Computed values

Q: What does HSE06+D3(BJ) give for rhombohedral MgBr$_{2}$ (R$\bar{3}$m)?
A: The theoretical bandgap is 5.6 eV.
When MgBr2 (P-3m1) is measured, the band gap is 8.2 eV.

Task: estimate the r2SCAN meta-GGA result for cubic Hf$_{4}$Au$_{4}$InGa$_{3}$ (P$\bar{4}$3m) (at 3 GPa).
Answer: theoretical bandgap 0.7 eV

Task: estimate the HISS+SOC result for orthorhombic Hf$_{2}$Ti$_{2}$N$_{4}$SO (Amm2).
Answer: theoretical bandgap 2.2 eV

Q: What does HISS give for trigonal La$_{3}$As$_{2}$Bi (P$\bar{3}$m1) (at the lattice parameters of Y$_{3}$As$_{2}$Bi)?
A: The theoretical bandgap is 0.0 eV.

Q: What does MS-PBEl give for monoclinic In$_{2}$Ga$_{2}$AsP$_{2}$Sb (P2) ((100) in-plane biaxial strain of +2%, no out-of-plane cell relaxation)?
A: The theoretical bandgap is 0.0 eV.

Q: What does HSE06 hybrid DFT give for tetragonal IrO$_{2}$ (P4$_{2}$/mnm) (+2% [110] uniaxial strain)?
A: The theoretical bandgap is 0.0 eV.
Experiment gives unstrained IrO2 (rutile, P42/mnm) a band gap of 0 eV (metallic, no gap).

Task: estimate the B3LYP result for CaCrO4 (I41/amd) (at 2.5 GPa).
Answer: theoretical bandgap 3.9 eV

Q: What does HSE06+D3 give for triclinic SiAsS (P$\bar{1}$)?
A: The theoretical bandgap is 2.0 eV.

Task: estimate the DFT-LDA result for monoclinic TiPt$_{2}$S$_{3}$Se$_{3}$ (Cm) (-2.25% isotropic strain within the (001) plane).
Answer: theoretical bandgap 0.2 eV

Q: What does PBE0 give for pyrite-type RuS$_{2}$ (at 3 GPa)?
A: The theoretical bandgap is 2.5 eV.
Measurements on RuS2 (Pa-3) at ambient pressure find a band gap of 1.22 eV (single crystal, optical absorption).

Task: estimate the HSE06 hybrid DFT result for monoclinic K$_{3}$RbCu$_{2}$Sb$_{2}$ (Pm).
Answer: theoretical bandgap 1.7 eV

Task: estimate the r²SCAN+rVV10 result for Sr2Mn2OSe2F2 (I4/mmm).
Answer: theoretical bandgap 1.3 eV

Q: What does HSE06 hybrid DFT give for tetragonal ordered CoGa$_{0.5}$Al$_{0.5}$ (P4/mmm)?
A: The theoretical bandgap is 0.0 eV.

Q: What does vdW-DF-cx give for LiNaAl2S4 (I-4) (on the lattice of LiAgAl2S4)?
A: The theoretical bandgap is 3.6 eV.

Q: What does N12 give for trigonal PbZnSnS$_{3}$ (P3m1) (at the lattice parameters of PbCdSnS$_{3}$)?
A: The theoretical bandgap is 0.7 eV.

Q: What does r²SCAN+D3(BJ) give for monoclinic BiNbO$_{4}$ (C2/c)?
A: The theoretical bandgap is 2.9 eV.
Experiment gives BiNbO4 (phase not stated) a band gap of 3.5 eV.